compound	space group	case	theory	remark	result	measured
ordered Hf0.5Zr0.5MoSi	Pmc21, orthorhombic	-1.6% (001) biaxial strain	DFT-r2SCAN	-	maximum distance from Mo to its first-shell neighbors 2.721 Å; relative change in the (001) interplanar spacing 1.342 %	-
YSc3InN5	Cm	-0.5% biaxial strain in the (010) plane	DFT-PBEsol	-	hole effective mass (harmonic mean over directions) 0.575 m_e; strain energy 0.891 meV per atom; average in-plane stress (tensile positive) -2.155 GPa	-
Cs4RhPtF12	P-3m1	-	PW91	doubtful: it includes the strain energy of another functional's geometry	enthalpy of formation -2.40 eV atom⁻¹	-
tetragonal spinel zinc manganite	-	uniaxial [001] strain of +1.2%	DFT-PBEsol	not the ground state	V/N 10.8 Å^3/atom	unstrained ZnMn2O4 (I41/amd): volume 10.80 Å³/atom (diffraction)
RbAgO	I4/mmm, tetragonal	-1.5% (100) biaxial strain	WC	-	V/N 23.5 Å^3/atom	unstrained RbAgO (I4/mmm): volume 23.74 Å³/atom (diffraction)
BeZnSeTe	P3m1, trigonal	+1.5% (0001) biaxial strain, out-of-plane dimension fixed	PBE0@PBE	-	computed direct gap E_g,dir 2.669 eV	-
RbCuVN2	P-4m2	-	DFT-PBE	-	electronic DOS in a window of about ±0.2 eV centered on the Fermi energy 0.361 states/eV per atom; spin polarization near E_F 73.87 %; maximum atom-resolved spin moment 0.968 μ_B	-
In3GaN4	P3m1	+1.2% biaxial strain in the (10-10) plane	CHGNet 0.3.0 (machine-learned potential)	-	V/N 15.1 Å^3/atom	-
CsLaNb2O7	P4/mmm	-1% uniaxial strain along [100]	DFT-PBE	-	CBM effective mass 0.52 m_e	-
hafnium germanate	Cmmm, orthorhombic	-	LAK	-	hole effective mass (harmonic mean over directions) 1.703 m_e	-
ordered Hg0.5Zn0.5Te	P-4m2, tetragonal	-3% (110) biaxial strain	DFT-PBE	without LO-TO splitting	highest optical phonon frequency at Γ 168 cm^-1	-
LaLuCO	R3m, rhombohedral	-	DFT-PBE	-	V/N 16.7 Å^3/atom	-